Simulation summary

trigonal CaH<sub>2</sub>O<sub>2</sub> [P-3m1, no. 164], +4.5% biaxial strain in the (0001) plane, other dimensions held by PBEsol+D3(BJ) → computed bandgap energy 3.70 eV
PbBr2 [Cmce], +1% biaxial strain in the (001) plane by rev-vdW-DF2 → computed bandgap energy 2.36 eV; vs measured: unstrained PbBr2 (Pnma): band gap 4.1 eV (8 K, two-photon excitation spectroscopy)
tetragonal Cs<sub>2</sub>HgO<sub>2</sub> [I4/mmm, no. 139], +2% biaxial strain in the (001) plane, other dimensions held by DFT-PBE → computed bandgap energy 2.07 eV
tetragonal Nb<sub>2</sub>CrFe [P4/mmm, no. 123] by DFT-PBE → computed bandgap energy 0.00 eV
tetragonal LuNi<sub>2</sub>Si<sub>2</sub> [I4/mmm, no. 139], -3% biaxial strain in the (001) plane by DFT-PBEsol → computed bandgap energy 0.00 eV
trigonal AuYSe<sub>2</sub> [P3m1, no. 156], on the lattice of AuBiSe2 by DFT-PBE → computed bandgap energy 0.00 eV
HfNi2Si2 [I4/mmm], +2.4% biaxial strain in the (001) plane by WC → computed bandgap energy 0.00 eV
W4Se7S, sheet by PBE0@PBE → computed bandgap energy 2.81 eV